Formula & Space group & Case & Method & Remark & Result & measured \\
\hline
orthorhombic cobalt monoaluminide & Pmmn & - & PBEsol & - & density 6.027 g/cm³; mean distance to the nearest neighbour 2.436 Å; lattice constant a 2.644 Å; lattice constant b 3.572 Å; lattice constant c 5.013 Å; mean distance from the Co site to its 12 nearest neighbours 2.553 Å & CoAl (Pm-3m): density = 6.04 g/cm³ (given as specific gravity) \\
monoclinic LiO$_{8}$ & C2 & (001)-plane biaxial strain: -0.8% & r2SCAN & - & lattice constant a 7.661 Å; lattice constant b 5.964 Å; lattice constant c 4.976 Å; density 2.488 g/cm³; strain normal to the (001) plane 0.200 % & - \\
tetragonal Li$_{2}$SrO$_{2}$ & I4$_{1}$/amd & - & DSH & - & calculated smallest direct gap 6.513 eV & - \\
tetragonal Pd$_{8}$Mo & I4/mmm & - & PBEsol & - & density of states within about 0.2 eV of the Fermi level 0.881 states/eV per atom; shear modulus (Hill average) 78.98 GPa; Young's modulus (Hill average) 211.4 GPa; elastic constant C11 342.5 GPa; elastic constant C12 126.3 GPa; elastic constant C13 185.3 GPa & - \\
tetragonal AgBaC$_{2}$ & P4/mmm & - & WC & - & energy of formation 1.5 eV/atom & - \\
monoclinic CdNaKO$_{2}$ & C2/m & - & PBEsol & doubtful & mean electronic relative permittivity 3.988; long-wavelength refractive index (mean over directions) 1.997 & - \\
trigonal La$_{2}$BaO$_{3}$ & P$\bar{3}$m1 & - & r2SCAN & - & volume 18 Å³/atom & - \\
trigonal InTlS & P3m1 & - & MS2 & doubtful: it includes the strain energy of another functional's geometry & energy of mixing from In2S and Tl2S in the P-3m1 structure -14.02 meV/atom & - \\
tetragonal TlLi$_{2}$PO$_{4}$ & I$\bar{4}$2m & - & LDA & - & calculated smallest direct gap 3.336 eV & - \\
trigonal Ga$_{2}$NiRh$_{3}$ & P$\bar{3}$m1 & +2.25% [0001]/[11$\bar{2}$0] shear strain & PBEsol & doubtful: two programs disagree under PBEsol & net moment 0.1 μB/atom & - \\
rhombohedral MnTi$_{2}$B$_{6}$ & R$\bar{3}$m & - & PET-OMat-S (machine-learned potential) & without LO-TO splitting & top optical phonon 926 cm-1 & - \\
orthorhombic SiGe & Imm2 & (001)-plane biaxial strain: -0.8% & r2SCAN & without LO-TO splitting & top optical phonon 476 cm-1 & Si0.5Ge0.5 (diamond-type random alloy, Fd-3m): highest zone-centre phonon = 490 cm⁻¹ (film, 300 K, Raman scattering) \\
orthorhombic Ag$_{2}$Y$_{2}$Ba$_{2}$S$_{4}$TeSe & Amm2 & - & optB86b-vdW & doubtful: it includes the strain energy of another functional's geometry & energy of formation -1.7 eV/atom & - \\
orthorhombic AuMgSr$_{2}$ & Amm2 & - & MS-B86bl & doubtful: it includes the strain energy of another functional's geometry & energy of formation -0.4 eV/atom & - \\
orthorhombic caesium nitrate & Pmmn & - & LDA & doubtful: it includes the strain energy of another functional's geometry & energy of formation -1.4 eV/atom & CsNO3 (P31): formation enthalpy = -506 kJ/mol, or -1.049 eV/atom (298 K) \\
cubic Zn$_{2}$ZrY & Fm$\bar{3}$m & - & r2SCAN & - & energy of formation -0.3 eV/atom & - \\
cubic NiHg & Pm$\bar{3}$m & same cell size and shape as AuNi & r2SCAN & - & net moment 0.0 μB/atom & - \\
Be2Zn3CdSe2Te4 & C2 & -2% uniaxial strain along [100] & r2SCAN & - & energy relative to the unstrained cell 1.590 meV/atom; uniaxial stress, positive in tension -0.977 GPa & - \\
monoclinic LuSbI$_{6}$ & C2 & - & rVV10 & without LO-TO splitting & top optical phonon 152 cm-1 & - \\
cubic GaCuLaSc & F$\bar{4}$3m & - & MS2 & - & energy of formation -0.3 eV/atom & - \\
tetragonal tellurium(IV) oxide & P4$_{2}$/mbc & - & CHGNet 0.3.0+D3(BJ) (machine-learned potential) & doubtful: it relaxed to a cell whose proportions differ from the given one's by over 8% & lowest optical phonon at the zone centre (negative if imaginary) -113.2 cm⁻¹ & - \\
tetragonal GaLaLi$_{2}$O$_{4}$ & I$\bar{4}$2m & same cell size and shape as Li$_{2}$LaAlO$_{4}$ & MACE-MPA-0 (machine-learned potential) & - & lowest optical phonon at the zone centre (negative if imaginary) 152.4 cm⁻¹ & - \\
cubic FeLaF$_{6}$ & Fm$\bar{3}$m & (110)-plane biaxial strain: -0.8% & PBEsol+U & - & largest spin moment on one atom 4.524 μB & - \\
hexagonal Ti$_{2}$Se & P6$_{3}$/mmc & - & MACE-MPA-0 (machine-learned potential) & - & volume 18 Å³/atom & Ti2Se (Pnnm): volume = 16.46 Å³/atom (diffraction) \\